Simulation summary

Compound  Symmetry  experiment  Method  Remark  Result
alpha-F₃Ga  -  a = 5.012, c = 12.99 Å (293 K, diffraction)  r²SCAN+D4  -  cell length a 4.886 Å; unit-cell parameter c 13.107 Å
monoclinic AlF₆Na₃  P2₁/c  a = 5.414 Å (monoclinic alpha phase, 295 K, P21/n setting, diffraction, on the paper's own axes)  r²SCAN+rVV10  -  cell length a 5.321 Å; unit-cell edge length b 5.564 Å; unit-cell parameter c 9.294 Å; β angle 124.51 °
K3Ta2AsS11  Cc  -  revTPSS  -  cell length a 14.429 Å; unit-cell edge length b 12.805 Å; unit-cell parameter c 9.570 Å; β angle 98.94 °
LiCrGe2O6  P21/c  a = 9.792, b = 8.715, c = 5.335 Å (monoclinic pyroxene, low-temperature, 2 K, neutron powder diffraction, on the paper's own axes)  PBE0  -  cell length a 9.519 Å; unit-cell edge length b 8.744 Å; unit-cell parameter c 5.359 Å; β angle 102.92 °
cubic Cd₆Yb  I23  a = 15.638 Å (diffraction)  DFT-PBE  -  cell length a 15.815 Å
monoclinic CCs₂O₃  P2₁/c  -  vdW-DF-cx  it relaxed far from the starting structure  cell length a 6.051 Å; unit-cell edge length b 10.053 Å; unit-cell parameter c 8.206 Å; β angle 97.78 °
alpha-SeSn  -  a = 11.507, b = 4.155, c = 4.447 Å (orthorhombic GeSe-type, Pnma setting, powder diffraction, on the paper's own axes)  MS2  -  cell length a 11.587 Å; unit-cell edge length b 4.206 Å; unit-cell parameter c 4.413 Å
monoclinic CoPS₃  C2/m  a = 5.895, b = 10.19 Å (monoclinic layered, single crystal, 160 K, single-crystal neutron diffraction, on the paper's own axes)  vdW-DF2  -  cell length a 5.967 Å; unit-cell edge length b 10.335 Å; unit-cell parameter c 6.801 Å; β angle 107.45 °
W18O49  P2/m  a = 18.329, b = 3.784, c = 14.037 Å (polycrystal, powder X-ray diffraction, on the paper's own axes)  PBE+D3  -  cell length a 14.118 Å; unit-cell edge length b 3.802 Å; unit-cell parameter c 17.798 Å; β angle 110.61 °
trigonal F₆Rb₂Zr  P3̄m1  a = 6.16, c = 4.82 Å (diffraction)  revPBE+D3  -  cell length a 6.271 Å; unit-cell parameter c 4.936 Å
Bi12GeO20  I23  a = 10.146 Å (single crystal)  DFT-PBEsol  -  cell length a 10.122 Å
hcp Zr  -  a = 3.22, c = 5.12 Å (hcp, 298 K)  revPBE  -  cell length a 3.252 Å; unit-cell parameter c 5.196 Å
monoclinic Bi₂Mo₃O₁₂  P2₁/c  -  r²SCAN+D4  -  cell length a 7.686 Å; unit-cell edge length b 11.410 Å; unit-cell parameter c 11.874 Å; β angle 114.84 °
YAg2  I4/mmm  a = 3.701, c = 9.201 Å (MoSi2 type)  DFT-r2SCAN  -  cell length a 3.715 Å; unit-cell parameter c 9.226 Å
Cs2AgSbCl6 double perovskite  Fm-3m  a = 10.664 Å (213 K, diffraction)  DFT-r2SCAN  -  cell length a 10.716 Å
BaHgSe2  Pmc21  a = 4.358, b = 14.881, c = 7.59 Å (153 K, diffraction, on the paper's own axes)  DFT-HSE06  -  cell length a 4.392 Å; unit-cell edge length b 15.072 Å; unit-cell parameter c 7.683 Å
spinel CdCr2S4  Fd-3m  a = 10.243 Å (spinel)  optB88-vdW  -  cell length a 10.300 Å
alpha-AlH₃  -  a = 4.449, c = 11.804 Å (α)  r²SCAN+rVV10  -  cell length a 4.396 Å; unit-cell parameter c 11.753 Å
rock-salt CTi  -  a = 4.324 Å (X-ray diffraction)  B3LYP  -  cell length a 4.343 Å
rock-salt KCl  Fm-3m  a = 6.29 Å (300 K)  DFT (LDA)  -  cell length a 6.076 Å
K2Hg3Sn2S8  Aea2  a = 19.563, b = 9.853, c = 8.467 Å (single crystal, single-crystal X-ray diffraction, on the paper's own axes)  DFT-r2SCAN  -  cell length a 19.793 Å; unit-cell edge length b 10.038 Å; unit-cell parameter c 8.543 Å
orthorhombic Cs₂CuNbSe₄  Fddd  a = 5.804, b = 14.486, c = 25.418 Å (293 K, X-ray diffraction, on the paper's own axes)  BLYP  -  cell length a 5.944 Å; unit-cell edge length b 15.505 Å; unit-cell parameter c 27.151 Å
tetragonal BH₄K  -  a = 4.684, c = 6.571 Å (low-temperature tetragonal, below 197 K)  rev-vdW-DF2  -  cell length a 4.656 Å; unit-cell parameter c 6.523 Å
monoclinic S₃Zr  P2₁/m  a = 5.134, b = 3.636, c = 9.003 Å (powder XRD, on the paper's own axes)  SCAN  -  cell length a 5.180 Å; unit-cell edge length b 3.651 Å; unit-cell parameter c 9.237 Å; β angle 97.69 °
Th2Se5  Pbcn  a = 7.922, b = 10.716, c = 7.938 Å (diffraction, on the paper's own axes)  PBE0  -  cell length a 7.993 Å; unit-cell edge length b 10.670 Å; unit-cell parameter c 8.018 Å
hexagonal LaBr3  P63/m  a = 7.97, c = 4.51 Å (Y(OH)3 type)  DFT-HSE06  -  cell length a 8.071 Å; unit-cell parameter c 4.501 Å
monoclinic AsNaS₂  P2₁/c  -  BEEF-vdW  -  cell length a 5.924 Å; unit-cell edge length b 11.771 Å; unit-cell parameter c 5.711 Å; β angle 88.25 °
ZnCr2Se4  Fd-3m  a = 10.443 Å (cubic)  B3LYP  -  cell length a 10.706 Å
monoclinic NiPS₃  C2/m  a = 5.812 Å (on the paper's own axes)  r²SCAN+D4  -  cell length a 5.806 Å; unit-cell edge length b 10.052 Å; unit-cell parameter c 6.649 Å; β angle 106.85 °
OsO2  P42/mnm  a = 4.51, c = 3.19 Å (tetragonal)  BEEF-vdW  -  cell length a 4.529 Å; unit-cell parameter c 3.226 Å
monoclinic CuP₂  P2₁/c  a = 5.8, b = 4.806, c = 7.526 Å (X-ray diffraction, on the paper's own axes)  optB86b-vdW  -  cell length a 5.787 Å; unit-cell edge length b 4.813 Å; unit-cell parameter c 7.514 Å; β angle 112.67 °
chalcostibite CuS₂Sb  -  a = 6.018, b = 3.796, c = 14.495 Å (diffraction, on the paper's own axes)  vdW-DF2  -  cell length a 6.363 Å; unit-cell edge length b 3.971 Å; unit-cell parameter c 15.392 Å